Computed values

PtCu₆Al₇ in P2/m, #10 / MACE-MPA-0 (machine-learned potential) (remark: doubtful: it relaxed to a cell whose proportions differ from the given one's by over 8%; without LO-TO splitting) / highest Γ-point phonon frequency 336 cm⁻¹
PbMgPF in P4/nmm, #129 / rev-vdW-DF2 / formation energy from the elements -1.13 eV per atom
Ir₃Co in Imm2, #44, 120° spiral magnetic order / HSE06 / density of states within about 0.4 eV of the Fermi energy 0.460 states/eV per atom / largest local magnetic moment (spin contribution) 2.403 μB
CeIrAl₄Sn₂ in P4/mmm, #123 / LDA / net magnetization 0.11 μB per atom
ZrNi₂Sb₂ in I4/mmm, #139 / LDA / formation energy from the elements -0.29 eV per atom
Mg₂TaN₃ in C2/c, #15, ε_[010] = +1.5%, uniaxial / LDA / average electron effective mass 0.58 m₀
C₁₂H₂₈NiP₂Se₄ in P2₁/c, #14, P = 1.5 GPa / HSE06 / calculated minimum direct energy gap 3.040 eV
Ta₂Si₃ in C2/m, #12 / BEEF-vdW (remark: doubtful: it includes the strain energy of another functional's geometry) / formation energy from the elements -0.28 eV per atom
Ga₅AlP₄Sb₂ in P3m1, #156 / r2SCAN / formation energy from the elements -0.36 eV per atom
Mg₃NbIr₄ in I4/mmm, #139 / mBEEF / calculated band gap Eg 0.00 eV
ZrMoSi in Pnma, #62, (100) biaxial strain, ε = +2% / r2SCAN / density of states within about 0.4 eV of the Fermi energy 0.451 states/eV per atom / E_strain 12.52 meV per atom / avg. in-plane stress (+ = tension) 5.939 GPa
TiMnTe₄ in C2/m, #12 / r2SCAN / density of states within about 0.2 eV of the Fermi energy 0.402 states/eV per atom / spin polarisation in the vicinity of the Fermi level 56.83 % / largest local magnetic moment (spin contribution) 3.694 μB
SnCl₃Br in Pmn2₁, #31, P = 2 GPa / HSE06+D3 / maximum distance from Cl to its first-shell neighbors 2.288 Å / relative volume variation -20.69 %
ordered Mg₀.₂₅Zn₀.₇₅Ni in P4/mmm, #123 / HSE06 / mean atomic volume 12.2 A^3/atom
NiPtAg₄Cu₁₀ in Pm, #6, ε_[001] = -3%, uniaxial / PBEsol / mean atomic volume 12.8 A^3/atom
AlGaS₂Te in Pmm2, #25, strained +4.5% in shear between [100] and [001] / TM / calculated band gap Eg 2.44 eV
FePbTeO6 in P312 / PET-OMat-S (machine-learned potential) (remark: doubtful: it relaxed to a cell whose proportions differ from the given one's by over 8%) / lowest optical-branch frequency at the BZ center (negative for an imaginary mode) 98.97 cm⁻¹
RhPt₃Pd₂ in P4/mmm, #123 / r2SCAN-L / mean atomic volume 15.2 A^3/atom
RbCdSbCl₆ in P312, #149, (0001) biaxial strain, ε = -1.2% / HSE06 / unit cell dimension a 6.851 Å / c-axis lattice parameter 7.394 Å / ρ 2.941 g/cc / mean nearest-neighbor separation 2.724 Å / shortest Cl nearest-neighbour distance 2.646 Å / maximum distance from Cl to its first-shell neighbors 2.656 Å
CuGa₂AsSe₂ in I4̄m2, #119 / EV93 / absorption edge at α = 10 μm⁻¹ 1.559 eV / optical reflectance for 589 nm light 28.95 % / index of refraction at 589 nm 3.199 / imaginary part of the refractive index at 589 nm 0.617 / index of refraction at 193 nm 1.971 / imaginary part of the refractive index at 193 nm 2.412
Mg₄Nb₂Se₉ in P6₃/m, #176 / HSE06 / formation energy from the elements -1.02 eV per atom
Mg2Cd5STe6 in Cm / PBEsol / reciprocal of the direction-averaged inverse hole effective mass 0.413 m₀
C₁₆H₁₁N₃ in P1̄, #2, P = 1 GPa / rVV10 / mean atomic volume 8.9 A^3/atom [lab value: C16H11N3 (P-1) at ambient pressure: volume 9.89 Å³/atom (293 K, diffraction)]
Ti2VSn in Cmcm, on the lattice of Ti2NbSn / r2SCAN / mean nearest-neighbor separation 2.727 Å / mean distance between the vanadium site and the 14 closest atoms 3.028 Å
V₃Mn₄Ge in R3̄m, #166 / MS-PBEl (remark: doubtful) / net magnetization 0.63 μB per atom
ordered Sr₀.₂₅Ca₀.₇₅Ni in P3m1, #156 / BLYP / net magnetization 0.05 μB per atom
C₂₀F₁₈N₄ in P1̄, #2 / PET-MAD-S 1.6+D3(BJ) (machine-learned potential) / formation energy from the elements -0.84 eV per atom
Pb₅SSe₃Te in R3m, #160 / LDA (remark: doubtful: it includes the strain energy of another functional's geometry) / formation energy from the elements -0.56 eV per atom
PbZnSSe in Cm / PBEsol / ρ 6.553 g/cc / mean nearest-neighbor separation 2.501 Å / unit cell dimension a 15.00 Å / cell parameter along the b axis 3.916 Å / c-axis lattice parameter 6.797 Å / lattice parameter β (conventional cell) 103.2 degrees
Yb₄P₂O in I4/mmm, #139 / PBE0 (remark: 4f levels left out) / calculated minimum direct energy gap 2.556 eV / median optical transition energy 5.997 eV
AuCuZn2 in Pmmn, -1.6% biaxial strain in the (001) plane / HSEsol / calculated band gap Eg 0.00 eV
In₂Si₇ in P3̄1m, #162 / r2SCAN / formation energy from the elements 0.73 eV per atom